DFT results

r2SCAN+rVV10 run on vanadium metal (space group Im-3m), spin polarization neglected finished: mean atomic volume = 13.2 Å3/atom [expt.: V (Im-3m): volume = 13.85 Å³/atom (diffraction)]
r2SCAN+rVV10 run on Ruddlesden–Popper Cs3Pb2Br7 finished: mean atomic volume = 42.2 Å3/atom
r²SCAN run on Au2Ga2Sb (space group P63/mmc) finished: mean atomic volume = 21.0 Å3/atom
GGA-PBEsol run on naldrettite (Pd2Sb) finished: mean atomic volume = 17.1 Å3/atom
r²SCAN run on Hf8N7H (space group Fm-3m) finished: mean atomic volume = 11.6 Å3/atom
r2SCAN+rVV10 run on rock-salt PbSe (space group Fm-3m) finished: mean atomic volume = 28.9 Å3/atom [expt.: volume = 28.67 Å³/atom (298 K, diffraction)]
r²SCAN run on Y3ZrO6 (space group R3), spin polarization neglected finished: mean atomic volume = 14.4 Å3/atom
r²SCAN run on LaNi3Cu2 (space group P6/mmm) finished: mean atomic volume = 14.4 Å3/atom
r2SCAN+rVV10 run on monoclinic Ga2S3 (space group Cc) finished: mean atomic volume = 21.5 Å3/atom [expt.: volume = 21.34 Å³/atom (294 K, diffraction)]
r²SCAN run on arsenopyrite-type RuSbTe (space group P21/c) finished: mean atomic volume = 22.4 Å3/atom
r²SCAN run on Sc3MoN4 (space group P-1), spin polarization neglected finished: mean atomic volume = 10.9 Å3/atom
r2SCAN+rVV10 run on Na2LaCu2Te4 (space group C2/m) finished: mean atomic volume = 28.4 Å3/atom
r2SCANh run on trirutile iron(III) tellurate finished: mean atomic volume = 10.7 Å3/atom [expt.: volume = 10.71 Å³/atom (diffraction)]
r²SCAN run on Ta2NbN (space group P4/nmm) finished: mean atomic volume = 14.4 Å3/atom
r²SCAN run on Ba3SnN (space group Imma) finished: mean atomic volume = 34.5 Å3/atom
GGA-PBEsol run on Ti3MoGa2 (space group P-3m1) finished: mean atomic volume = 15.2 Å3/atom
r²SCAN run on Ca4AuCd3 (space group Pmm2) finished: mean atomic volume = 28.5 Å3/atom
r²SCAN run on Cu2IrO5 (space group C2/c) finished: mean atomic volume = 10.3 Å3/atom
r²SCAN run on Ca2BiO2(AsO4) (space group Cmc21) finished: mean atomic volume = 14.7 Å3/atom [expt.: volume = 14.75 Å³/atom (diffraction)]
r2SCAN+rVV10 run on Eu7Er8TiTe16 (space group R-3m) finished: mean atomic volume = 30.0 Å3/atom
HSE run on Pr2Te4O11 (space group C2/c) finished: mean atomic volume = 15.9 Å3/atom [expt.: volume = 14.89 Å³/atom (diffraction)]
r²SCAN run on LaYTe3 (space group Cmcm) finished: mean atomic volume = 34.2 Å3/atom
HSE run on Sr3Ga2O6 (space group R-3c) finished: mean atomic volume = 16.2 Å3/atom
r²SCAN run on Ru3Ga (space group P4/mmm) finished: mean atomic volume = 13.6 Å3/atom